{"formula": "MgVAsO₆", "sg": "Cm", "case": "+1.5% uniaxial deformation along [001]", "xc": "PET-MAD-S 1.6 (machine-learned potential)", "atomic volume [Å3/atom]": 12.4}
{"formula": "SiGe", "sg": "Pmma", "xc": "GFN1-xTB (tight binding)", "atomic volume [Å3/atom]": 23.1}
{"formula": "WSTe", "sg": "P6̄m2", "case": "biaxial ε∥ = +1.2%, (0001) plane", "xc": "PET-MAD-S 1.6+D3(BJ) (machine-learned potential)", "atomic volume [Å3/atom]": 21.6}
{"formula": "YCd4SbO4", "sg": "P4/mmm", "xc": "DFT-PBEsol", "atomic volume [Å3/atom]": 17.4}
{"formula": "PtCu₅", "sg": "Cmmm", "case": "+1% uniaxial deformation along [001]", "xc": "PET-OMAD-S (machine-learned potential)", "atomic volume [Å3/atom]": 12.0}
{"formula": "ScCo₄Si", "sg": "P6̄m2", "xc": "DFT-PBE", "atomic volume [Å3/atom]": 13.0}
{"formula": "SrCaPI", "sg": "Pmm2", "case": "at 4.5 GPa", "xc": "PBE+D3(BJ)", "atomic volume [Å3/atom]": 35.7}
{"formula": "YAlO₃", "sg": "R3̄c", "xc": "DFT-r2SCAN", "atomic volume [Å3/atom]": 10.1, "lab value": "YAlO3 (P63/mmc): volume = 12.34 Å³/atom (diffraction)"}
{"formula": "Co₆Pd₁₄Sb₇", "sg": "R3̄", "xc": "DFT-PBE", "atomic volume [Å3/atom]": 16.0}
{"formula": "NaCdHBr₂", "sg": "Pmmm", "case": "P = 5 GPa", "xc": "PET-OMat-S (machine-learned potential)", "atomic volume [Å3/atom]": 20.5}
{"formula": "Ti₂MnCo", "sg": "P4/mmm", "xc": "DFT-PBE", "atomic volume [Å3/atom]": 13.1}
{"formula": "Os", "sg": "P6₃/mmc", "xc": "DFT-PBEsol", "atomic volume [Å3/atom]": 13.9, "lab value": "volume = 13.98 Å³/atom (diffraction)"}
{"formula": "chalcopyrite CuInSe₂", "xc": "DFT-r2SCAN", "atomic volume [Å3/atom]": 24.6, "lab value": "volume = 24.24 Å³/atom (diffraction)"}
{"formula": "Hf₂ZrMoN₄", "sg": "P3m1", "xc": "PET-OMat-S (machine-learned potential)", "atomic volume [Å3/atom]": 11.8}
{"formula": "NiAs-type SnCu", "sg": "P63/mmc", "case": "-4.5% uniaxial strain along [0001]", "xc": "r2SCAN+SOC", "atomic volume [Å3/atom]": 18.1, "lab value": "unstrained SnCu (P63/mmc): volume = 19.33 Å³/atom (diffraction)"}
{"formula": "SiCO₄", "sg": "C222₁", "case": "P = 10 GPa", "xc": "SevenNet-l3i5 (machine-learned potential)", "atomic volume [Å3/atom]": 9.2}